DFT results

Within r2SCAN+U, monoclinic sodium ferrite (NaFeO2) (C2/c) is found to have a theoretical band gap of 3.42 eV.

Ba2VSi2O7Te (Pba2) was studied in r2SCAN+U, where its largest atomic moment equals 1.10 μB, its magnetisation equals 0.00 T and its lead of parallel spins over the best other order equals -2 meV per magnetic atom.

cubic CsNiI3 (Pm-3m) was studied in r2SCAN+U, where its volume equals 36.2 Å³/atom. As measured, CsNiI3 (P63/mmc) has a volume of 36.41 Å³/atom (100 K, diffraction).

Within DFT (PBE), NiAs-type vanadium monotelluride is found to have a density of 6.79 g/cm³, an energy above competing phases of 66 meV/atom, a cohesive energy of 4.15 eV/atom and a states at Fermi level of 0.02 per eV per atom.

hexagonal Co4NiPt (P-6) was studied in DFT (r2SCAN), where its formation energy equals -0.05 eV/atom.

hexagonal SrMnAs (P63/mmc) was studied in DFT (r2SCAN), where its formation energy equals -0.73 eV/atom.

Within r2SCAN+U, Lu2CuTiO6 (P21/c) is found to have a formation energy of -3.13 eV/atom.

orthorhombic potassium metagallate (KGaO2) (P212121) was studied in PBEsol, quasi-harmonic to first order, where its mean linear thermal expansion at 300 K by PBEsol equals 17.3 10⁻⁶/K, its mean linear thermal expansion from 300 to 1000 K by PBEsol equals 18.8 10⁻⁶/K and its mean Grüneisen parameter at 300 K by PBEsol equals 1.36.